First-principles data

Compound; Symmetry; System; measured; Theory; Remark; Result
CdZn3O4; Cm, #8; -; -; DFT-PBEsol; doubtful: the gap is so narrow that the bands may be inverted; hole conductivity effective mass (directional harmonic mean) 0.195 m0
BaCaF2Cl2; P4mm, #99; -; -; DFT (LDA); -; "hole conductivity effective mass (directional harmonic mean) 1.361 m0; isotropic shear modulus μ (Hill approximation) 26.52 GPa; E_Hill 69.75 GPa; single-crystal elastic constant C11 98.19 GPa; single-crystal elastic constant C12 37.33 GPa"
Al3B4N7; Cm, #8; -; -; DFT (LDA); -; hole conductivity effective mass (directional harmonic mean) 1.296 m0
Al4PAs3; Pm, #6; -; -; DFT-PBEsol; -; "hole conductivity effective mass (directional harmonic mean) 0.312 m0; isotropic shear modulus μ (Hill approximation) 39.41 GPa; E_Hill 100.8 GPa; ν_VRH 0.278; empirical-model Hv 5.951 GPa"
MgZnO2; Ima2, #46; +2.25% uniaxial strain along [010], other dimensions held; -; DFT-PBEsol; -; "hole conductivity effective mass (directional harmonic mean) 0.777 m0; strain energy 3.532 meV per atom; uniaxial stress σ (positive in tension) 4.512 GPa"
Li4SrSe2Br2; P4/mmm, #123; -0.75% uniaxial strain along [110]; -; PW91; -; hole conductivity effective mass (directional harmonic mean) 0.854 m0
ScGe2TaO6; Fm-3m; -; -; DFT-PBEsol; doubtful; hole conductivity effective mass (directional harmonic mean) 1.640 m0
Mo3WS8; Imm2, #44; -; -; DFT (LDA); -; "hole conductivity effective mass (directional harmonic mean) 0.657 m0; isotropic shear modulus μ (Hill approximation) 51.60 GPa; E_Hill 124.0 GPa; ν_VRH 0.201"
HfZrSi2O8; Amm2, #38; -; -; SCAN; -; hole conductivity effective mass (directional harmonic mean) 1.485 m0
Cs2NaSbCl6 double perovskite; Fm-3m, #225; -; -; optB88-vdW; -; hole conductivity effective mass (directional harmonic mean) 2.124 m0
W4S7Te; Cm, #8; +1.6% uniaxial strain along [100], other dimensions held; -; vdW-DF2; -; hole conductivity effective mass (directional harmonic mean) 0.726 m0
SnSiO4; P6_3mc, #186; on the lattice of GeSiO4; -; LDA+U; doubtful: this method may have relaxed the cell to another structure than the given one; hole conductivity effective mass (directional harmonic mean) 3.572 m0
HfWO5; Pmc2_1, #26; -; -; DFT-PBE; doubtful; hole conductivity effective mass (directional harmonic mean) 5.573 m0
In4Ga4S3Se5; P3m1, #156; -; -; RPBE+D3; -; hole conductivity effective mass (directional harmonic mean) 0.279 m0
Sn6MgZnO8; -; two-dimensional structure; -; DFT-PBEsol; doubtful; hole conductivity effective mass (directional harmonic mean) 5.718 m0
W2MoO9; Cmmm; -; -; WC; doubtful: the gap is so narrow that the bands may be inverted; hole conductivity effective mass (directional harmonic mean) 1.893 m0
Sc3Ga2Al3N8; P3m1; -; -; DFT-PBEsol; doubtful; hole conductivity effective mass (directional harmonic mean) 0.647 m0
Li3AgAuBr5; Imm2, #44; -; -; PBE+D3(BJ); doubtful; hole conductivity effective mass (directional harmonic mean) 1.467 m0
LiHNb2O6; R3; at 3 GPa; -; WC; -; hole conductivity effective mass (directional harmonic mean) 1.642 m0
InAlO3; R32; +1% biaxial strain in the (0001) plane; -; DFT-PBEsol; doubtful; hole conductivity effective mass (directional harmonic mean) 1.785 m0
Ge3SiO8; C2/m; +2% uniaxial strain along [001]; -; DFT-PBE; -; "hole conductivity effective mass (directional harmonic mean) 1.429 m0; strain energy 2.166 meV per atom; uniaxial stress σ (positive in tension) 4.029 GPa"
MnO; R-3m, #166; -; ordered moment 4.61 μB (for Mn, 2 K, neutron powder diffraction); DFT-PBEsol; -; "hole conductivity effective mass (directional harmonic mean) 0.692 m0; maximum local spin moment 4.263 Bohr magnetons"
InAl4P5; R3m, #160; -3% uniaxial strain along [0001], other dimensions held; -; DFT-PBE; -; "hole conductivity effective mass (directional harmonic mean) 0.388 m0; strain energy 9.802 meV per atom; uniaxial stress σ (positive in tension) -4.817 GPa"
GaAlP2; P3m1; at 2 GPa; -; MS2; -; hole conductivity effective mass (directional harmonic mean) 0.351 m0